First-principles data

1. Pd2AlGe in P21/c, on the lattice of Pd2AlSn: r2SCAN+SOC electronic DOS in a window of about ±0.4 eV centered on the Fermi energy 0.304 states/eV per atom
2. AlAs₄GaIn₃P in C2, #5: PBE0-1/3 calculated bandgap energy 2.14 eV
3. HfS₆TiV in P3m1, #156: rev-vdW-DF2 net magnetization 0.11 μ_B/atom
4. BaCdMnO4 in Fmm2: DFT-r2SCAN mean atomic volume 13.0 Å³/atom
5. AuTi₂Zr₂ in Cmmm, #65: PET-OMat-S (machine-learned potential) (remark: without LO-TO splitting) top zone-centre optical mode 226 1/cm
6. PPt₅Ti in P4/mmm, #123, ε_biax = +3% in the (001) plane, all other strains zero: DFT-r2SCAN nearest-neighbor distance averaged over all atoms 2.598 Å, shortest Ti–neighbor distance in the first coordination shell 2.821 Å, maximum first-shell Ti–neighbour separation r_max 2.867 Å
7. B2 SSr, pressure: 3 GPa: v2-sregTM hole effective mass m_h* harmonically averaged over directions 0.430 m_0
8. Cs₂F₆KTi in Fm-3m, #225, (111) biaxial strain, ε = -0.75%: PET-OMat-S (machine-learned potential) mean atomic volume 19.7 Å³/atom [experiment: unstrained Cs2F6KTi (Fm-3m): volume = 18.93 Å³/atom (diffraction)]
9. SnTe in I4/mmm, #139: DFT-r2SCAN mean atomic volume 34.3 Å³/atom [experiment: SnTe (Fm-3m): volume = 31.55 Å³/atom (diffraction)]
10. Br₃IMgRb₂ in Immm, #71, pressure: 1.5 GPa: SevenNet-0 (machine-learned potential) mean atomic volume 35.9 Å³/atom
11. MgN₂Ti in R-3m, #166: B1WC calculated bandgap energy 1.39 eV
12. ε-FeSi in P213, -1.5% biaxial strain in the (110) plane: mBJ strong-absorption onset (α = 10 μm⁻¹) 0.987 eV, optical reflectivity at a wavelength of 589 nm 51.04 %, 589 nm refractive index 4.795, extinction coefficient at 589 nm 2.365, 193 nm refractive index 2.763, extinction coefficient at 193 nm 2.356
13. Au₂CuSc₃ in P-3m1, #164: MACE-MPA-0 (machine-learned potential) lowest zone-centre optic mode frequency (negative when imaginary) 39.19 1/cm
14. Cd₂InNaS₄ in Amm2, #38: SevenNet-l3i5 (machine-learned potential) energy relative to the ordered I-42m structure 67.61 meV per atom
15. Co₃CrS₄ in P-43m, #215: DFT-PBEsol bulk modulus B_0 75 GPa
16. Ni₄Pt₃ in R3, #146: r2SCAN+rVV10 mean atomic volume 12.7 Å³/atom
17. Hf₄S₃Se₇Sn in P3m1, #156, uniaxial ε_[1-100] = +1.6%, ε_⊥ = 0: PBE0 (remark: doubtful: the step to a band edge, which was taken from another method's bands, may not hold here) calculated bandgap energy 1.66 eV
18. CaZnSe2 in I-42d: DFT (LDA) mean atomic volume 23.5 Å³/atom
19. NbPt₂ in Fd-3m, #227, constrained to the NbNi₂ lattice: DFT-PBEsol isotropic Poisson ratio (VRH) 0.325, longitudinal wave speed c_L in a polycrystal 7.621 km/s, transverse acoustic velocity v_T in polycrystalline form 3.880 km/s, Θ_D (elastic) 557.6 K
20. AlGeHSr in P3m1, #156, (10-10) biaxial strain, ε = +1%: DFT-r2SCAN (remark: doubtful: the cell may not be fully relaxed) shortest H–neighbor distance in the first coordination shell 1.731 Å, maximum first-shell H–neighbour separation r_max 1.731 Å
21. SnBiSe3 in R-3: HSE06+D3 mean atomic volume 29.8 Å³/atom
22. Bi₄La₂O₉ in C2, #5: DFT-r2SCAN a-axis lattice constant 18.24 Å, b-axis length 4.034 Å, unit-cell parameter c 6.924 Å, ρ 8.273 g cm⁻³, nearest-neighbor distance averaged over all atoms 2.220 Å, β (conventional cell) 97.78 degrees
23. AsCu₃Se₄ in P-43m, #215, -1% axial strain in the [001] direction: DFT-r2SCAN mean atomic volume 21.4 Å³/atom
24. CGe₆Si in P3m1, #156, (0001) biaxial strain, ε = -3.6%: GFN1-xTB (tight binding) electronic DOS in a window of about ±0.2 eV centered on the Fermi energy 0.131 states/eV per atom, energy relative to the unstrained structure 29.42 meV per atom, average in-plane stress (tensile positive) -6.304 GPa